First-principles data

Calculations on Hg3TeS2 (C2) with HSE yield an E$_f$ of -0.2 eV atom⁻¹. Calculations on Ba3P2O2Se6 (P-3m1) (on the lattice of Ba3P2O2S6) with r²SCAN yield a theoretical band gap of 1.1 eV. Calculations on Rb2SBr4 (I4/mmm) with LDA yield a bulk modulus K of 15 GPa. Calculations on CuPt-ordered In$_2$PAs with HSE yield a volume per atom of 27 Å³ per atom. With GGA-PBEsol, we obtain for tetragonal ScPdAg (I4mm, No. 107) (remark: without LO-TO splitting) a top zone-centre optical mode of 227 cm⁻¹. Calculations on hexagonal RbKNaSb (P6$_3$mc, No. 186) with HSE yield a theoretical lowest direct band-gap energy E$_{dir}$ of 0.859 eV. Calculations on orthorhombic ZrAg$_5$ (Cmmm, No. 65) (constrained to the ZrPd$_5$ lattice) with HSE yield a lowest ω$_{opt}$(Γ) (< 0 if imaginary) of 132.1 cm⁻¹. With GGA-PBEsol, we obtain for tetragonal VTaAl$_6$ (P4/mmm, No. 123) an E$_f$ of -0.3 eV atom⁻¹. With r2SCAN0, we obtain for trigonal AlGa$_3$P$_4$ (P3m1, No. 156) ([0001]–[1$\bar{1}$00] shear strain: +1.8%) a theoretical lowest direct band-gap energy E$_{dir}$ of 3.209 eV. With rSCAN, we obtain for hexagonal Ca$_3$PtAl$_3$Sn$_2$ (P$\bar{6}$2m, No. 189) a theoretical band gap of 0.0 eV. With GGA-PBEsol, we obtain for trigonal In$_3$Ga$_2$AlN$_6$ (P3m1, No. 156) (remark: without LO-TO splitting) a top zone-centre optical mode of 762 cm⁻¹. With r²SCAN, we obtain for orthorhombic B$_3$NP$_2$ (Imm2, No. 44) (ε_[001] = +2.4%, uniaxial) a distance from phosphorus to the furthest atom in its first coordination sphere of 1.975 Å and a mean transverse strain ε$_{trans}$ of -0.410 %. Calculations on orthorhombic Ga$_2$AlSb$_3$ (Pmm2, No. 25) with WC yield a theoretical band gap of 0.3 eV. Calculations on cubic CaMg (Pm$\bar{3}$m, No. 221) with AM05 yield a DOS near E$_F$ (about ±0.2 eV) of 0.902 states/eV per atom, a mean carrier speed at the Fermi energy of 5.564 10⁵ m/s, a direction-averaged Drude plasma frequency of 5.642 eV and a directionally averaged resistivity–mean free path product of 10.77 10⁻¹⁶ Ω m². Calculations on cubic Ba$_2$AsTaO$_6$ (Fm$\bar{3}$m, No. 225) with SevenNet-0+D3(BJ) (machine-learned potential) yield an E$_f$ of -2.5 eV atom⁻¹. Calculations on Ga7N2P4As (R3m) with PET-OMat-S (machine-learned potential) yield a lowest ω$_{opt}$(Γ) (< 0 if imaginary) of 40.40 cm⁻¹. With LDA, we obtain for tetragonal Ga$_4$PAs$_2$Sb (P$\bar{4}$2m, No. 111) a bulk modulus K of 74 GPa. Calculations on coesite (SiO$_2$) ((100) in-plane biaxial strain of -1.2%) with DD-r2SCANH yield a theoretical lowest direct band-gap energy E$_{dir}$ of 10.59 eV. When unstrained SiO2 (P42/mnm) is measured, the optical gap is 8.75 eV (single crystal, 290 K, optical absorption threshold). With HSE06+D3, we obtain for CSe2 (Cmce) (remark: doubtful: two programs disagree under rVV10) a lowest ω$_{opt}$(Γ) (< 0 if imaginary) of 19.33 cm⁻¹. With GGA-PBEsol, we obtain for Ta3MoAsP3 (Amm2) a DOS near E$_F$ (about ±0.2 eV) of 0.376 states/eV per atom, a G$_H$ of 129.9 GPa, a modulus of elasticity (Hill average) of 323.4 GPa, an isotropic Poisson ratio (VRH) of 0.245, a longitudinal acoustic velocity (polycrystalline average) of 5.971 km s⁻¹ and an aggregate shear-wave velocity V$_S$ of 3.471 km s⁻¹. With GGA-PBEsol, we obtain for trigonal Sn$_3$Ge$_2$Si$_3$ (P3m1, No. 156) (under 1 GPa) a DOS near E$_F$ (about ±0.2 eV) of 0.188 states/eV per atom. Calculations on tetragonal Ir$_2$PtNiAl$_2$ (P4mm, No. 99) with GGA-PBEsol yield an E$_f$ of -0.5 eV atom⁻¹. With HSE, we obtain for cubic Te (Pm$\bar{3}$m, No. 221) a DOS near E$_F$ (about ±0.2 eV) of 0.501 states/eV per atom and a mean carrier speed at the Fermi energy of 17.47 10⁵ m/s. With r²SCAN, we obtain for orthorhombic Nb (Fddd, No. 70) ((010) in-plane biaxial strain of +0.75%) a lowest ω$_{opt}$(Γ) (< 0 if imaginary) of 37.62 cm⁻¹. Calculations on cubic TaAlAg$_4$ (F$\bar{4}$3m, No. 216) with mBEEF yield a volume per atom of 17 Å³ per atom. Calculations on TlAlPAs (R3m) with RPA@r2SCAN yield an E$_f$ of -0.2 eV atom⁻¹. With PET-OMat-S (machine-learned potential), we obtain for hexagonal InBiO$_2$ (P6$_3$/mmc, No. 194) ((11$\bar{2}$0) in-plane biaxial strain of -2.4%) a volume per atom of 17 Å³ per atom. With WC, we obtain for cubic SrPdCu$_4$ (F$\bar{4}$3m, No. 216) a DOS near E$_F$ (about ±0.2 eV) of 0.219 states/eV per atom. Calculations on cubic HfTiTa$_4$ (F$\bar{4}$3m, No. 216) with LDA yield a DOS near E$_F$ (about ±0.2 eV) of 2.295 states/eV per atom. With evGW0@r2SCAN, we obtain for hexagonal SrTe (P6$_3$/mmc, No. 194) (ε_[11$\bar{2}$0] = +2.4%, uniaxial) a theoretical band gap of 3.2 eV. In the lab, unstrained SrTe (Fm-3m) shows a smallest direct gap of 3.6 eV (optical spectroscopy). Calculations on BaCu2HfSe4 (I222) with PET-OMAD-S (machine-learned potential) (remark: without LO-TO splitting) yield a top zone-centre optical mode of 272 cm⁻¹. With rVV10, we obtain for triclinic CaMnBrCl$_5$ (P1, No. 1) a volume per atom of 26 Å³ per atom.